First-principles data

At the DFT (r2SCAN) level, monoclinic GaIn6As7 (Cm) shows an a-axis length of 7.412 Å, a lattice parameter b of 4.279 Å and a length of lattice vector c of 24.56 Å.
At the SevenNet-l3i5 (machine-learned potential) level, tetragonal In2Hf (I41/amd) shows an elastic modulus C44 of 26.76 GPa, a Voigt-Reuss-Hill Poisson ratio ν_VRH of 0.396, a longitudinal wave speed cL in a polycrystal of 3.297 km s⁻¹, a polycrystalline transverse sound velocity of 1.368 km s⁻¹ and a Debye temperature from elastic wave velocities of 164.0 K.
At the PET-OMat-S (machine-learned potential) level, orthorhombic PdK2Te2 (Immm) shows a G_VRH of 9.70 GPa, an isotropic Young's modulus in the Voigt–Reuss–Hill (VRH) scheme of 25.48 GPa, a Voigt-Reuss-Hill Poisson ratio ν_VRH of 0.313, a longitudinal wave speed cL in a polycrystal of 2.857 km s⁻¹, a polycrystalline transverse sound velocity of 1.491 km s⁻¹ and a Debye temperature from elastic wave velocities of 154.1 K.
According to hybrid DFT (HSE06), the (11-20) face of rhombohedral Al3CuTi4 (R3m) (t_film = 7.1 Å) (remark: doubtful: the k-mesh, or the interpolation on it, may be too coarse) has an electronic density of states near the Fermi level (within about 0.2 eV) of 0.493 states/eV per atom.
At the BEEF-vdW level, the point defect S_O (next to 2 Al and 2 Mg) in CaTi2O4-type Al2MgO4 (1 of 40 replaced) shows a calculated widest gap in the density of states around EF of 3.840 eV and a calculated ε(lowest unoccupied) − ε(highest occupied) of 3.840 eV.
According to r2SCAN+rVV10, a neutral Se-on-W antisite (site 1 of 2) in Ta2W2S3Se5 (P3m1) (48-atom cell) has an average nearest-neighbor outward relaxation at the defect site of 0.105 Å and a largest displacement magnitude among host-lattice atoms of 0.181 Å.
At the hybrid DFT (HSE06) level, the (11-20) face of hexagonal InAuSc (P-6m2) (t_film = 7.0 Å) shows a calculated electronic band gap of 0.00 eV.
According to DFT (r2SCAN), the (11-20) surface of KScO2 (P63/mmc) (8.0 Å film) has a CBM depth below vacuum of 0.68 eV.
According to mTASK, the point defect C_N^0 in monoclinic HgC4N2H4Br2 (C2/m) (periodic cell with 26 atoms) has a total magnetic moment per cell of 1 Bohr magnetons and a maximum spin magnetic moment on a single atom of 0.365 Bohr magnetons.
At the DFT (PBEsol) level, the (001) face of monoclinic SnHfO4 (P2/c) (t_film = 10.5 Å) shows a CBM depth below vacuum of 4.45 eV.
At the rev-vdW-DF2 level, the point defect Ta_Nb^0 in tetragonal NbTa2Sb (P42/mmc) (32-atom supercell, elemental reference states) (remark: doubtful: it includes the strain energy of another functional's geometry) shows a defect formation energy of 0.26 eV.
According to r2SCAN+rVV10, the (11-20) face of trigonal FeBaTeO6 (P312) (t_film = 10.2 Å) (remark: doubtful: it includes the strain energy of another functional's geometry) has a surface energy per unit area of 0.89 J/m².
According to hybrid DFT (HSE06), the (110) face of tetragonal ordered Hf0.75Zr0.25Fe (P4/mmm) (t_film = 4.4 Å) (remark: doubtful) has an electronic density of states near the Fermi level (within about 0.2 eV) of 0.524 states/eV per atom.
According to DFT (PBEsol), the (11-20) face of hexagonal VCaB4 (P6/mmm) (t_film = 7.6 Å) has a surface energy per unit area of 2.37 J/m².
At the HSE12s+SOC level, ScTeSe4 (C2/m) shows a calculated electronic band gap of 0.00 eV.
At the DFT-LDA level, the (11-20) face of trigonal ordered Zr0.75Ti0.25As (P3m1) (t_film = 7.5 Å) shows a calculated electronic band gap of 0.00 eV.
At the DFT (r2SCAN) level, P substituting for S in a sheet of GdSI (1 in 12) shows a calculated widest gap in the density of states around EF of 1.672 eV and a calculated ε(lowest unoccupied) − ε(highest occupied) of 0.786 eV.
At the hybrid DFT (HSE06) level, a (001) film of La4GeSb (about 9 Å thick (on the ordered crystal's own axes), with As for the outermost Sb) shows an E_vac − EF of 3.21 eV.
At the HISS level, the (010) surface of Cd2SSe (Pmmn) (11.0 Å film) shows an ionisation energy of 5.76 eV.
At the DFT (PBEsol) level, the point defect Mg_Li in layered NbLiO2 (1 of 8 replaced) shows a substitution energy E_sub of 1.66 eV.
According to SevenNet-l3i5 (machine-learned potential), the point defect Cd_In (site 2 of 3) in hexagonal In2Pt3 (P63/mmc) (1 of 16 replaced) has a substitution energy E_sub of 0.46 eV.
At the PBEsol+D3(BJ) level, the point defect Au_Ge (4-fold site) in titanite-type CaGe2O5 (C2/c) (1 of 8 replaced) (remark: doubtful) shows a calculated widest gap in the density of states around EF of 0.804 eV.
According to hybrid DFT (HSE06), orthorhombic In2PdCa (Cmcm) has a calculated electronic band gap of 0.00 eV.
Experiment gives Pd3Y (Pm-3m) a = 4.061 Å (diffraction). At the DFT (r2SCAN) level, AuCu3-type Pd3Y shows an a-axis length of 4.095 Å, a ρ_calc of 9.870 g cm⁻³, a ⟨dNN⟩ of 2.896 Å and a shortest interatomic distance of 2.896 Å.